NbSe2 (space group P63/mmc, hexagonal), two-dimensional (2D) nanosheet, layer number N = 1
functional: vdW-DF-C09
work function Φ: 5.7 eV
expt.: NbSe2 (P63/mmc): work function = 5.9 eV

In(0001) slab (space group R-3m, rhombohedral), 5.7 Å slab
functional: PET-OMat-S (machine-learned potential)
surface formation energy: 0.3 J m⁻²
expt.: In (I4/mmm): mean surface energy = 0.63 J/m² (generally measured just below melting point)